Computed values

Compound; Space group; Case; lab value; Functional; Result
LiMgNiSn intermetallic; #216; -; -; r2SCAN meta-GGA; "density 5.65 g/cm³; cohesive energy 3.14 eV/atom; states at Fermi level 0.315 per eV per atom"
alpha-Ni2ThP2; -; -; -; r2SCAN meta-GGA; volume 15.8 Å³ per atom
HgCH3Cl; P21/m; -; -; r2SCAN+D4; formation energy -0.30 eV per atom
CuNiC2N4; #14; -; -; r2SCAN+rVV10; volume 9.9 Å³ per atom
NpNH; #129; -; -; r2SCAN meta-GGA; volume 13.4 Å³ per atom
Mn2MoO5 (manganese molybdenum oxide); #12; -; -; r2SCAN+U; volume 15.3 Å³ per atom
antiperovskite Mn4N; Pm-3m; -; volume 11.57 Å³/atom (diffraction); r2SCAN meta-GGA; volume 12.5 Å³ per atom
ScLiSiO4; #63; -; -; DFT (PBE); magnetic moment 0.00 μB per atom
Cs4HfS4; P-421c; -; -; DFT (PBE); volume 40.6 Å³ per atom
goethite (iron oxyhydroxide); #62; gap: HSE06, wavelength: 589, thickness: 500; -; r2SCAN with independent particles and HSE06's gap, at 589 nm; "refractive index at 589 nm, if that lies below the direct gap 2.26; birefringence at 589 nm, if that lies below the direct gap 0.030"
aluminum oxychloride; #29; -; AlOCl (orthorhombic): formation enthalpy -793.3 kJ/mol (298 K); r2SCAN meta-GGA; formation energy -2.62 eV per atom
TlAuS2 (thallium gold sulfide); #15; -; -; r2SCAN meta-GGA; calculated band gap 0.87 eV
ZnSrGeH2; #156; -; -; r2SCAN meta-GGA; formation energy -0.47 eV per atom
AuGaTe2 (gold gallium telluride); #121; -; -; r2SCAN+rVV10; volume 31.2 Å³ per atom
potassium tetrafluoropalladate(II); #12; -; -; r2SCAN meta-GGA; volume 17.2 Å³ per atom
TbAg3Cd3 intermetallic; #42; -; -; r2SCAN meta-GGA; formation energy -0.20 eV per atom